Calculated properties

1. B6Nd (Pm-3m), on the r2SCAN structure: hybrid DFT (HSE06) (remark: 4f levels left out) theoretical band gap 0.00 eV
2. tetragonal InSe2Tl, on the r2SCAN+rVV10 structure: r²SCAN0 theoretical band gap 1.99 eV; vs experimental value: band gap = 1.22 eV (single crystal, 300 K, indirect)
3. orthorhombic FeLuO3, on the r2SCAN+U structure: CAM-B3LYP theoretical band gap 6.78 eV; vs experimental value: optical gap = 2.06 eV (taking the gap as direct, at an unstated temperature, from a Tauc plot of absorbance, on a powder)
4. Tl6SeI4 (P4/mnc): r²SCANh theoretical band gap 2.34 eV; vs experimental value: band gap = 1.86 eV (tetragonal, direct)
5. Tl3PS4 (Pnma): B3LYP (remark: it relaxed far from the starting structure) theoretical band gap 3.65 eV; vs experimental value: band gap = 2.0 eV (from S K emission and absorption edges, error 0.2 eV, X-ray emission and absorption)
6. ScSI (Pmmn), on the r2SCAN+rVV10 structure: hybrid DFT (HSE06) theoretical band gap 2.64 eV
7. Ag2WO4 (Pnn2), on the r2SCAN structure: TASK theoretical band gap 2.42 eV; vs experimental value: optical gap = 3.22 eV (at an unstated temperature, on a commercial sample)
8. In6S7 (P2_1/m): PBE+D3 theoretical band gap 0.12 eV; vs experimental value: band gap = 0.64 eV (single crystal, electrical conductivity and Hall coefficient against temperature)
9. CaNO2Ta (Pmc2_1), on the r2SCAN structure: QSGW theoretical band gap 3.55 eV; vs experimental value: CaNO2Ta (orthorhombic perovskite, Pnma): band gap = 2.4 eV (powder, diffuse reflectance)
10. GeK4P4S12 (C2/c), on the r2SCAN+rVV10 structure: LC-ωPBE theoretical band gap 8.16 eV; vs experimental value: GeK4P4S12 (monoclinic): band gap = 3.0 eV (single crystal)
11. H4B2O4 (P21/c): LAK theoretical band gap 5.31 eV
12. A-type O3Pr2: HSEsol (remark: 4f levels left out) theoretical band gap 5.14 eV; vs experimental value: band gap = 3.8 eV (hexagonal)
13. europium iron garnet (Eu3Fe5O12): DFT-PBE theoretical band gap 0.00 eV
14. BaO11Ti5 (P2_1/c): B3LYP theoretical band gap 4.62 eV
15. CsCl-type ClTl, on the r2SCAN+rVV10 structure: G0W0@HSE06 theoretical band gap 3.77 eV; vs experimental value: band gap = 3.22 eV (indirect)
16. EuLiPSe4 (Ama2), on the r2SCAN+rVV10 structure: r²SCAN0 theoretical band gap 2.36 eV; vs experimental value: band gap = 2.0 eV
17. α-B6O: r²SCAN+D4 theoretical band gap 2.15 eV
18. AuI3Rb (C2/m): AM05 theoretical band gap 0.82 eV; vs experimental value: band gap = 1.11 eV (distorted double perovskite, monoclinic, powder absorption spectroscopy)
19. AgCs2S4V (Fddd), on the r2SCAN+rVV10 structure: DD-r²SCANH with spin-orbit coupling theoretical band gap 3.25 eV
20. CdSb-type SbZn, on the r2SCAN structure: B3LYP theoretical band gap 0.91 eV; vs experimental value: band gap = 0.5 eV
21. skutterudite CoAs3 (Im-3): revTPSS theoretical band gap 0.00 eV; vs experimental value: band gap = 0.25 eV (skutterudite, approximate)
22. Ruddlesden-Popper Ba3S7Zr2 (P4_2/mnm), on the r2SCAN+rVV10 structure: HISS theoretical band gap 1.95 eV; vs experimental value: band gap = 1.28 eV (single crystal, 295 K, photoluminescence peak)
23. gahnite (Al2O4Zn), on the r2SCAN structure: TASK theoretical band gap 5.94 eV
24. alpha-CuN3, on the r2SCAN structure: PBE0 theoretical band gap 3.04 eV; vs experimental value: band gap = 4.17 eV